At the GFN1-xTB (tight binding) level, 10H-silicon carbide in P3m1, no. 156 shows a mean electron mass of 0.60 electron masses. When SiC (alpha, wurtzite, P63mc) is measured, the electron mass is 0.6 m_e (300 K).
According to r2SCAN, GeO6PbSi in P2, no. 3 has a theoretical smallest direct gap of 1.990 eV.
According to PBEsol, layered hexagonal AlN in P63/mmc has an energy of formation of -1.43 eV per atom. Measurements on AlN (P63mc) find a formation enthalpy of -318 kJ/mol (298.15 K).
At the PBEsol level, Li7NbO6 in R3, no. 146 (+1% (10-10) biaxial strain) shows a volume of 9.3 Å³ per atom.
At the LDA level, CdPbS2 in Cm, no. 8 shows a theoretical band gap of 0.00 eV.
According to PBEsol, CsKMgSe2 in P-4m2, no. 115 (remark: without LO-TO splitting) has a top optical phonon of 250 cm⁻¹.
According to PBE, BiKO2 in R-3m, no. 166 has a mean electron mass of 0.35 electron masses.
According to r2SCAN, a nanosheet of ordered W0.5Mo0.5S2 has an electron affinity of 4.25 eV.
At the MACE-MPA-0 (machine-learned potential) level, AgGaSeTe in Cc (+2.4% biaxial strain in the (001) plane, other dimensions held) shows an energy relative to the unstrained cell of 8.721 meV/atom and a mean in-plane stress, positive in tension of 1.916 GPa.
According to MACE-MPA-0 (machine-learned potential), YAlO3 (yttrium orthoaluminate) in R32, no. 155 has a volume of 11.7 Å³ per atom. When YAlO3 (P63/mmc) is measured, the volume is 12.34 Å³/atom (diffraction).
At the MACE-MPA-0 (machine-learned potential) level, Fe2CoNi in I4/mmm shows a shear modulus (Hill average) of 54.58 GPa, a Young's modulus (Hill average) of 146.0 GPa, an elastic constant C11 of 187.7 GPa, an elastic constant C12 of 107.8 GPa, an elastic constant C13 of 148.2 GPa and an elastic constant C33 of 186.8 GPa.
At the r2SCAN level, rutile SnO2 in P42/mnm shows a volume of 12.1 Å³ per atom. When it is measured, the volume is 11.91 Å³/atom (diffraction).
At the PBE level, HoCr2SiC in Cmcm shows an energy of formation of -0.41 eV per atom.
At the r2SCAN level, Al (aluminum) in Fm-3m, no. 225 shows a density of states within about 0.2 eV of the Fermi level of 0.357 states/eV per atom, a mean Fermi velocity of 15.28 10⁵ m/s, a shear modulus (Hill average) of 43.92 GPa, a Young's modulus (Hill average) of 113.8 GPa, an elastic constant C11 of 143.6 GPa and an elastic constant C12 of 67.18 GPa. In the lab, it shows a shear modulus of 25 GPa (fcc, 298 K), a Young's modulus of 71 GPa (face-centered cubic), a C11 of 106.8 GPa (single crystal, 300 K) and a C12 of 62 GPa (fcc, single crystal, 298 K).
At the LDA level, GeN4SiZn2 in P2_1, no. 4 shows a shortest distance from N to its first shell of neighbours of 1.744 Å and a longest distance from N to its first shell of neighbours of 2.028 Å.
At the PBE level, bcc molybdenum shows a volume of 15.8 Å³ per atom. Experiment gives it a volume of 15.59 Å³/atom (diffraction).